Compound  Symmetry  System  observed  Theory  Remark  Result
KAlSbH  R3m  -  -  M06-2X  -  calculated min. direct gap 4.523 eV
ordered ZnGe$_{0.5}$Si$_{0.5}$As$_{2}$  I-4  -  -  PBE0  -  calculated band-gap energy 2.01 eV
Hg$_{3}$S$_{2}$Se  Immm  constrained to the Cd$_{3}$S$_{2}$Se lattice  -  DFT-HSE06  -  calculated band-gap energy 0.00 eV
Ca$_{3}$HfZr$_{2}$N$_{6}$  C2/m  -  -  AM05  doubtful: it includes the strain energy of another functional's geometry  E$_{form}$ -1.59 eV atom⁻¹
Al6AsSb5  P3m1  -  -  HISS  -  calculated band-gap energy 1.40 eV
Ba$_{2}$Sr$_{2}$Bi$_{2}$O  I4/mmm  -  -  AM05  doubtful: the cell and its end members may not have kept one structure  Ba$_{4}$Bi$_{2}$O–Sr$_{4}$Bi$_{2}$O mixing energy (I4/mmm endmembers as reference) 73.95 meV per atom
ordered Ga$_{0.5}$Al$_{0.5}$N  R3m  at 4 GPa  -  DFT-r2SCAN  -  calculated band-gap energy 3.33 eV
MgScTi  I4mm  -  -  LAK  -  DOS within ~0.2 eV of E$_{F}$ 0.655 states/eV per atom; average Fermi velocity 3.074 10⁵ m/s
Ta$_{5}$In$_{3}$  Cmmm  -  -  DFT-r2SCAN  without LO-TO splitting  highest phonon wavenumber at q = 0 (without LO–TO splitting) 197 1/cm
CuPb2As3  Cc  +3% biaxial strain in the (010) plane, other dimensions held  -  PET-MAD-S 1.6 (machine-learned potential)  -  frequency of the lowest Γ-point optical mode (negative values denote imaginary frequencies) 39.24 1/cm
InAl$_{2}$N$_{3}$  P3m1  uniaxial [0001] strain of +3%, laterally clamped  -  DFT-PBEsol  -  total energy per atom referenced to zero strain 12.06 meV per atom; stress along the uniaxial loading direction (positive for tension) 10.80 GPa
HgBiSbF$_{8}$  Cm  -  -  DFT-HSE06  doubtful: it includes the strain energy of another functional's geometry  HgBi$_{2}$F$_{8}$–HgSb$_{2}$F$_{8}$ mixing energy (C2/m endmembers as reference) 6.920 meV per atom
Ba4Zr3PbO12  Im-3m  +0.8% uniaxial strain along [111]  -  DFT-HSE06  -  calculated min. direct gap 3.991 eV; total energy per atom referenced to zero strain 0.644 meV per atom; stress along the uniaxial loading direction (positive for tension) 1.729 GPa
Zr6AlN  R-3  -  -  r2SCAN+D3(BJ)  -  mean atomic volume 19.7 A^3/atom
Cu4Al  Cmmm  -  -  r2SCAN+D4+SOC  -  E$_{form}$ 0.13 eV atom⁻¹
V6Mo  R-3  -1.5% biaxial strain in the (0001) plane  -  DFT-HSE06  -  DOS within ~0.2 eV of E$_{F}$ 0.948 states/eV per atom; total energy per atom referenced to zero strain -4.223 meV per atom; avg. in-plane stress (+ = tension) 3.955 GPa
Ti$_{2}$Bi$_{5}$O$_{12}$  C2/m  -  -  r2SCAN+rVV10  -  E$_{form}$ -1.93 eV atom⁻¹
TaZr$_{4}$TiN$_{6}$  P4mm  -  -  DFT-HSE06  doubtful: it includes the strain energy of another functional's geometry  E$_{form}$ -1.66 eV atom⁻¹
Ba$_{2}$TiOS$_{3}$  Immm  -  -  DFT-HSE06  -  E$_{form}$ -2.26 eV atom⁻¹
SrO  P6$_{3}$mc  -  SrO (Fm-3m): volume = 17.18 Å³/atom (diffraction)  DFT-r2SCAN  -  mean atomic volume 21.7 A^3/atom
orthorhombic tridymite (SiO$_{2}$)  C222$_{1}$  -3% strain applied along the [001] axis  unstrained SiO2 (α-quartz, P3121): band gap = 8.9 eV  DFT-HSE06  -  calculated band-gap energy 7.48 eV
BaNiSnGe2  I4mm  -  -  MACE-MPA-0 (machine-learned potential)  -  bulk elastic modulus 64 GPa
YAgTe2  P-421m  -  -  DFT-r2SCAN  -  highest Γ-point phonon frequency of the simulation cell 157.3 1/cm
SnPbTe$_{2}$  P4/mmm  -  -  DFT (LDA)  -  PbTe–SnTe mixing energy (Fm-3m endmembers as reference) 6.479 meV per atom